Calculated properties

* AlAs (aluminum arsenide), (110) surface plane, 10.1-Å-thick slab: PBEsol+D3 electron affinity (EA) 4.51 eV [experiment: AlAs (zincblende, F-43m): electron affinity 3.5 eV (298 K)]
* magnesium tantalum niobium oxide (MgTaNbO6) (P-421m, tetragonal), (100) surface plane, 4.7-Å-thick slab: PBEsol electron affinity (EA) 4.96 eV
* Hg2ZnTeS2(100) (Imm2, orthorhombic), 4.3-Å-thick slab: HSE06 electron affinity (EA) 3.52 eV
* monoclinic HfO2 (P21/c), (010) surface, 5.2 Å film: PBE electron affinity (EA) 1.85 eV [experiment: HfO2 (phase not stated): electron affinity 2.5 eV]
* Cd2SiO4 (cadmium orthosilicate) (Pbam, orthorhombic), (010) surface plane, 14.6-Å-thick slab: r²SCAN electron affinity (EA) 4.19 eV
* HfZrS6, sheet: r2SCAN+rVV10 electron affinity (EA) 4.81 eV
* GaP (gallium phosphide), (11-20)-oriented film, ≈8-Å-thick layer: PBE+D3 electron affinity (EA) 3.69 eV
* ordered In0.2Ga0.4Al0.4Sb(11-20) (R3m, rhombohedral), 8.8-Å-thick slab: PBEsol electron affinity (EA) 4.07 eV
* β-yttrium disilicate(110), 5.4-Å-thick slab: PBE electron affinity (EA) 2.32 eV
* magnesium tin oxide (MgSnO2) (P21/m, monoclinic), (010) surface plane, 7.0-Å-thick slab: PBEsol electron affinity (EA) 2.91 eV
* Mg3STe2(11-20) (P-3m1, trigonal), 10.0-Å-thick slab: PBEsol electron affinity (EA) 4.19 eV
* AlBNSb(11-20) (P3m1, trigonal), 5.1-Å-thick slab: r²SCAN electron affinity (EA) 4.33 eV
* tungsten molybdenum sulfide (W2MoS6) (Cm, monoclinic), atomically thin sheet, number of layers: 2: LDA (remark: doubtful) electron affinity (EA) 4.23 eV
* hafnium tin sulfide (HfSnS4) (C2/m, monoclinic), atomically thin sheet, number of layers: 3: rSCAN electron affinity (EA) 6.38 eV
* In2Si2O7 (indium disilicate) (C2/m, monoclinic), (110) surface plane, 15.6-Å-thick slab: HSE06@PBE electron affinity (EA) 4.47 eV
* ordered Hf0.5Ti0.5O2(100) (P21, monoclinic), 4.9-Å-thick slab: HSE06 electron affinity (EA) 4.22 eV
* GaAs (gallium arsenide), (110) surface plane, 6.0-Å-thick slab: PBEsol electron affinity (EA) 4.87 eV [experiment: electron affinity 4.07 eV (single crystal, (110) face, photoelectric threshold minus gap)]
* ordered GaSe0.5S0.5 (R3m, rhombohedral), atomically thin sheet, number of layers: 2: HSE06@PBE (remark: doubtful) electron affinity (EA) 3.50 eV
* GaS (gallium(II) sulfide), atomically thin sheet: PBE+D3(BJ) electron affinity (EA) 3.81 eV
* Ge2N2O(010) (Cmc21, orthorhombic), 5.8-Å-thick slab: WC electron affinity (EA) 4.75 eV
* ordered ZrNCl0.5Br0.5 (R3m, rhombohedral), atomically thin sheet, number of layers: 3: PBE+D3(BJ) (remark: doubtful) electron affinity (EA) 5.40 eV
* BaSnF4 (barium tetrafluorostannate) (P4/nmm, tetragonal), atomically thin sheet, number of layers: 2: PBEsol electron affinity (EA) 2.30 eV
* SnSSe (P2/m, monoclinic), atomically thin sheet, number of layers: 3: optB88-vdW electron affinity (EA) 5.57 eV
* orthorhombic tin selenide (Pnma, orthorhombic), atomically thin sheet, number of layers: 4: HSE06@PBE electron affinity (EA) 3.51 eV [experiment: SnSe (orthorhombic (GeS-type, Pnma)): electron affinity 4.03 eV ((100) face, photoemission plus optical absorption)]